First-principles data

KBe2BO3F2 [R-3c], +2.4% uniaxial strain along [0001] / r²SCAN / atomic volume: 12 Å³/atom [experimental value: unstrained KBe2BO3F2 (R-3c): volume 11.75 Å³/atom (291 K, diffraction)]
hexagonal AlCrTiC [P-6m2], P3m1 atomic arrangement with 0% mixed pairs / MACE-MPA-0 (machine-learned potential) / GH: 103.5 GPa / Young's modulus (Voigt–Reuss–Hill average): 255.7 GPa / maximum phonon frequency at Γ (simulation cell): 622.6 cm-1 / E − E(P63mc ordering): 24.09 meV per atom / Poisson's ratio νH in the Hill approximation: 0.235 / longitudinal acoustic velocity (polycrystalline average): 8.037 km/s
monoclinic Ta5O12 [C2] / r²SCAN / N(E) within ~0.4 eV of EF: 0.259 states/eV per atom
tetragonal ordered KCl0.8I0.2 [P4/mmm] / PBE0@PBE / calculated electronic band gap: 5.5 eV